Simulation summary

## cubic HgKF3 (space group Pm-3m, No. 221)
PET-MAD-S 1.6 (machine-learned potential) results
longitudinal acoustic velocity (polycrystalline average): 3.786 km s⁻¹
isotropic aggregate V_S: 1.491 km s⁻¹
θ_D from elastic constants: 190.4 K

## tetragonal In2MoNaF6 (space group P4/mmm, No. 123), P4/mmm configuration, 67% heteroatomic pairs
DFT-r2SCAN results
calculated band gap: 1.07 eV

## monoclinic Re3Ru (space group P2_1/m, No. 11)
vdW-DF-cx results
remark: doubtful: it includes the strain energy of another functional's geometry
E_form: 0.06 eV atom⁻¹

## monoclinic Sn5Au6 (space group C2/c, No. 15)
PET-OMat-S (machine-learned potential) results
VRH shear modulus G: 12.31 GPa
polycrystalline Young's modulus (Hill): 34.92 GPa
ν_H: 0.418
longitudinal acoustic velocity (polycrystalline average): 2.764 km s⁻¹
isotropic aggregate V_S: 1.036 km s⁻¹
θ_D from elastic constants: 122.4 K

## orthorhombic CdPbSn2S4 (space group Cmmm, No. 65)
DFT-r2SCAN results
E_form: -0.53 eV atom⁻¹

## monoclinic In3AsS3 (space group Cm, No. 8)
MACE-MPA-0 (machine-learned potential) results
min. optical phonon freq. at Γ (imag. as negative): 39.07 cm-1

## trigonal Pt2Co3 (space group P-3m1, No. 164), -1.5% (0001) biaxial strain
MACE-MPA-0 (machine-learned potential) results
strain energy E_s: 8.794 meV atom⁻¹
half-trace of the in-plane stress tensor (compression negative): -7.402 GPa

## Chevrel-phase NpMo6Se8 (space group R-3), +1.5% biaxial strain in the (0001) plane
DFT-r2SCAN results
calculated band gap: 0.00 eV

## C4H5N3S (space group P-1)
r2SCAN+D3(BJ) results
remark: doubtful
hole effective mass (harmonic mean over directions): 4.219 m0

## CsCl-type AlPd
PET-OMAD-S (machine-learned potential) results
mean atomic volume: 14.1 Å³/atom

## Pd2Pt7AuAg (space group Cm), -0.5% biaxial strain in the (010) plane
DFT-r2SCAN results
maximum first-shell Pt–neighbour separation r_max: 2.932 Å
out-of-plane strain normal to (010): 0.784 %

## rhombohedral Hg2Zn3STe4 (space group R3m, No. 160)
DFT-PBEsol results
remark: without LO-TO splitting
maximum zone-center phonon frequency (no LO-TO splitting): 260 cm-1

## monoclinic AgWSr2O6 (space group C2/m, No. 12)
DFT-PBEsol results
mean atomic volume: 13.6 Å³/atom

## tetragonal ZrSc4N5 (space group I4/m, No. 87), lattice fixed to that of Y4ZrN5
DFT-PBEsol results
bulk modulus K: 85 GPa

## cubic NbFePb2O6 (space group Fm-3m, No. 225), uniaxial [110] strain of +0.8%
DFT-PBEsol results
remark: not the ground state; doubtful: two programs disagree under PBEsol
D(E) averaged from about 0.2 eV below to about 0.2 eV above E_F: 0.194 states/eV per atom

## tetragonal PtCo4Ti5 (space group P4/mmm, No. 123)
DFT-PBEsol results
D(E) averaged from about 0.2 eV below to about 0.2 eV above E_F: 1.139 states/eV per atom
spin polarization ratio near the Fermi energy: 12.48 %
largest atomic spin magnetic moment: 0.546 Bohr magnetons

## monoclinic CrZr2HfC4 (space group C2/m, No. 12)
DFT-PBEsol results
min. optical phonon freq. at Γ (imag. as negative): 133.9 cm-1

## tetragonal BaSe2O (space group P-42_1m, No. 113)
MACE-MPA-0 (machine-learned potential) results
remark: without LO-TO splitting
maximum zone-center phonon frequency (no LO-TO splitting): 407 cm-1

## tetragonal WLaO4 (space group I4_1/a, No. 88)
PET-MAD-S 1.6 (machine-learned potential) results
VRH shear modulus G: 42.50 GPa
polycrystalline Young's modulus (Hill): 115.4 GPa
elastic stiffness c11: 204.3 GPa
elastic stiffness c12: 148.5 GPa
elastic stiffness c13: 91.24 GPa
elastic stiffness c33: 170.2 GPa

## monoclinic Ga3AlS4Br4 (space group Cm, No. 8)
rVV10 results
VRH shear modulus G: 14.33 GPa
polycrystalline Young's modulus (Hill): 35.59 GPa
ν_H: 0.242

## hexagonal Li5Mg (space group P-62m, No. 189)
DFT-r2SCAN results
D(E) averaged from about 0.2 eV below to about 0.2 eV above E_F: 0.415 states/eV per atom

## trigonal Ge2Si5C (space group P3m1, No. 156), under 6 GPa
M11-L results
D(E) averaged from about 0.2 eV below to about 0.2 eV above E_F: 0.063 states/eV per atom

## hexagonal Pd2Si (space group P6_3/mmc, No. 194)
PET-OMAD-S (machine-learned potential) results
mean atomic volume: 13.9 Å³/atom
experimental value: Pd2Si (P-62m): volume 13.94 Å³/atom (diffraction)

## tetragonal Cd2SeTe (space group P-4m2, No. 115)
DFT-PBEsol results
remark: without LO-TO splitting
maximum zone-center phonon frequency (no LO-TO splitting): 169 cm-1